Computed values

crystal & space group & case & theory & remark & calculated band gap [eV] & observed \\
\hline
LaCr2AlO6 & R3 & - & r2SCAN+rVV10 & not the ground state & 2.14 & - \\
CaPdSn6 & P4/mmm & - & HSE12s & - & 0.00 & - \\
C$_{8}$H$_{26}$Al$_{2}$N$_{4}$ & P$\bar{1}$ & under 4.5 GPa pressure & revM06 & - & 7.03 & - \\
Pb$_{3}$Sn & Pmmn & in the GePb$_{3}$ lattice & r2SCAN & - & 0.00 & - \\
RbYbS2 & P63/mmc & - & r2SCANh & 4f levels left out & 3.33 & - \\
In$_{4}$GaAs$_{4}$Bi & R3m & - & HSE06 & - & 0.00 & - \\
AuSi$_{4}$As$_{2}$ & C2/m & in the AuSi$_{4}$P$_{2}$ lattice & HSE06 & - & 0.00 & - \\
C54 Al$_{2}$Ru & - & [010] axis strained uniaxially by +2.4% & r2SCAN & - & 0.17 & unstrained Al2Ru (Fddd): band gap 0.3 eV (polycrystal, 95% dense, Arrhenius fit of resistivity above 500 K) \\